DFT results

Ti₂SiGe₃ in C2 was studied in DFT-PBE, where its calculated band-gap energy equals 0.00 eV. Within PET-OMat-S (machine-learned potential), the indium gallium arsenide InGa₄As₅ in R3m is found to have a bulk modulus K of 56 GPa. The (0001) surface of hexagonal Na3Sb in P63/mmc (9.5 Å film) was studied in MACE-MPA-0 (machine-learned potential), where its γ_surf equals 0.25 J/m2. Al₃GaPAs₂Sb in Cm was studied in GFN1-xTB (tight binding), where its highest phonon frequency at q = 0 for the cell used in the calculation equals 381.4 cm⁻¹ and its ΔH_mix relative to Ga₄PAs₂Sb (Cm) and Al₄PAs₂Sb (Cm) equals -23.07 meV/atom. Within rev-vdW-DF2, TaSnSi₈C₁₀ in Pm (remark: doubtful: it includes the strain energy of another functional's geometry) is found to have a ΔH_mix relative to SnSi₄C₅ (R3m) and TaSi₄C₅ (R3m) of 9.472 meV/atom. Within PBE+D3(BJ), a 2D form of vanadium platinum selenide VPt₂Se₆ in C2/m (2 monolayers) (remark: doubtful: the cells may differ in a second way, such as a distortion that only some of them made, so their differences needn't come from the stated change) is found to have a maximum atom-resolved spin moment of 1.191 Bohr magnetons. Within DFT-r2SCAN, the (010) face of InSc₂BN₄ in Cm (3.4 Å slab) (remark: doubtful: the cells may differ in a second way, such as a distortion that only some of them made, so their differences needn't come from the stated change) is found to have a calculated minimum vertical band gap of 1.881 eV. Be_Ge⁰ (site 2 of 2) in BeGeAsP in Pm (supercell size: 32 atoms) was studied in DFT-PBE, where its mean radial shift ⟨Δr⟩ of the defect's first neighbours (negative if inward) equals -0.172 angstrom and its largest displacement magnitude among host-lattice atoms equals 0.224 angstrom. The (111) surface of L12 Ni3Fe in Pm-3m (8.0 Å film) was studied in WC, where its electronic DOS in a window of about ±0.2 eV centered on the Fermi energy equals 0.778 states/eV per atom and its maximum atom-resolved spin moment equals 2.962 Bohr magnetons. Within DFT-PBEsol, the (010) face of SnGeTe₂ in Cm (8.6 Å slab) is found to have a valence band maximum below the vacuum level of 4.54 eV. Within DFT (LDA), Cl_Se (next to 3 Sb) in SbVSe₄ in P-6m2 (dopant: Cl, 25%) is found to have an electronic DOS in a window of about ±0.4 eV centered on the Fermi energy of 0.399 states/eV per atom, a spin polarization ratio near the Fermi energy of -14.47 %, a net spin magnetization integrated over the cell of 0.821 Bohr magnetons and a maximum atom-resolved spin moment of 0.812 Bohr magnetons. Within revPBE+D3(BJ), a 2D form of tetragonal BiOI in P4/nmm (3 monolayers) is found to have a calculated band-gap energy of 1.56 eV. When bulk BiOI (P4/nmm) is measured, the band gap is 1.76 eV. Within DFT-r2SCAN, Bi_Si (site 1 of 2) in GeSi₃O₈ in Immm (1-in-9 replacement) (remark: doubtful) is found to have a net spin magnetization integrated over the cell of 0.333 Bohr magnetons and a maximum atom-resolved spin moment of 0.078 Bohr magnetons. Within DFT-PBEsol, the (100) face of RbGeCl₃ in P2₁/m (16.4 Å slab) is found to have a calculated minimum vertical band gap of 3.679 eV. Measurements on bulk RbGeCl3 (P21/m) find an optical gap of 3.9 eV (powder, UV-visible absorption edge). The (11-20) face of In₂AsSb in R3m (4.5 Å slab) was studied in DFT-PBEsol, where its γ_surf equals 0.38 J/m2. The (100) surface of Co2NiSi6 in Immm (7.5 Å film) was studied in DFT-PBEsol, where its γ_surf equals 1.87 J/m2. Au_Zn in potassium zinc arsenide K₄ZnAs₂ in R-3m (1-in-4 replacement) was studied in AM05, where its calculated widest DOS gap near the Fermi level EF equals 0.727 eV and its calculated energy gap between occupied and unoccupied states equals 0.000 eV. Within DFT (LDA), In_Bi (site 7 of 8) in Bi₄S₃Se₃ in Pm (1-in-16 replacement) is found to have a calculated widest DOS gap near the Fermi level EF of 0.797 eV and a calculated energy gap between occupied and unoccupied states of 0.797 eV. Within DFT-PBE, Sb_Al⁰ (next to 1 As and 3 Sb) in Al₈P₃As₂Sb₃ in P3m1 (supercell size: 48 atoms) is found to have a mean radial shift ⟨Δr⟩ of the defect's first neighbours (negative if inward) of 0.296 angstrom and a largest displacement magnitude among host-lattice atoms of 0.854 angstrom. Within rev-vdW-DF2, Au_Ru in orthorhombic RuB₂ (1-in-8 replacement) is found to have an electronic DOS in a window of about ±0.4 eV centered on the Fermi energy of 0.355 states/eV per atom. Within DFT-PBEsol, N_C (site 2 of 6) in NbSiC₂ in P3m1 (1-in-18 replacement) is found to have an electronic DOS in a window of about ±0.4 eV centered on the Fermi energy of 0.408 states/eV per atom. Vac_Ga⁰ (site 5 of 5) in Ga₅As₃Sb₂ in Cm (30-atom supercell, referenced to the pure elements) was studied in DFT-r2SCAN (remark: doubtful), where its E_form equals 2.01 eV. The (110) face of zinc oxide ZnO in F-43m (9.8 Å slab) was studied in DFT-PBE, where its E_vac − E_CBM equals 4.80 eV. In the lab, ZnO (P63mc) shows an electron affinity of 4.2 eV (approximate value). The (11-20) face of cesium tin fluoride Cs₂SnF₆ in P-3m1 (9.4 Å slab) was studied in DFT-PBEsol, where its E_vac − E_CBM equals 2.83 eV. Pb₂Si₂Ge₃C in Fmm2 was studied in MACE-MPA-0 (machine-learned potential), where its ΔEf equals 0.35 eV per atom. Vac_O⁰ in rutile SnO₂ in P4₂/mnm (supercell size: 24 atoms) was studied in HSE06@PBE, where its calculated widest DOS gap near the Fermi level EF equals 1.549 eV and its calculated energy gap between occupied and unoccupied states equals 1.549 eV. In the lab, SnO2 (P42/mnm) shows a band gap of 3.6 eV (n-type). Within DFT-r2SCAN, the (10-10) face of tin germanide SnGe₃ in P-3m1 (slab thickness 3.6 Å, H-passivated) is found to have a valence band maximum below the vacuum level of 4.86 eV. A15 Nb₃Si in Pm-3n was studied in PET-OMat-S (machine-learned potential), where its atomic volume equals 16.8 Å³ per atom. When Nb3Si (Pm-3m) is measured, the volume is 18.79 Å³/atom (diffraction). Within DFT (LDA), the (110) face of potassium sodium hydride KNaH₂ in P4/mmm (7.7 Å slab) is found to have an E_vac − E_CBM of 1.46 eV. Cuᵢ⁰ in cadmium zinc telluride CdZnTe₂ in P1 (32-atom supercell, referenced to the pure elements) was studied in PET-MAD-S 1.6+D3(BJ) (machine-learned potential), where its E_form equals 1.40 eV. A 2D form of orthorhombic GeSe (3 monolayers) was studied in DFT-PBEsol, where its E_vac − E_CBM equals 3.70 eV. In the lab, GeSe (Pnma) shows an electron affinity of 4.27 eV (ionisation energy less the band gap). Y₂Zr₂O₇ pyrochlore was studied in SevenNet-0+D3(BJ) (machine-learned potential), where its atomic volume equals 13.3 Å³ per atom.